formula; space group; system; method; E_form [eV/atom]; measured
BaRh; P63/mmc; -; r²SCAN+rVV10; -0.2; -
4H-stannic sulfide; -; -; r²SCAN+rVV10; -0.5; SnS2 (P-3m1): formation enthalpy -40 kcal/mol (298 K)
Ga0.938Mo0.062N; P63mc; random alloy; r²SCAN; -0.6; -
calcium ferrite-type strontium scandate; -; -; r²SCAN; -3.6; -
Mg0.25Ni0.75PdF6; R-3; random mixed crystal; r²SCAN+U; -1.9; -
Zr0.75Hf0.25O2; Pbca; random mixed crystal; r²SCAN; -3.7; -
beta-Ca2SiO4; P21/c; -; r²SCAN; -3.3; formation enthalpy -2308 kJ/mol, or -3.417 eV/atom (powder, 298 K, high-temperature oxide melt solution calorimetry)
Lu1.5La0.5O3; Ia-3; random mixed crystal; r²SCAN; -3.8; -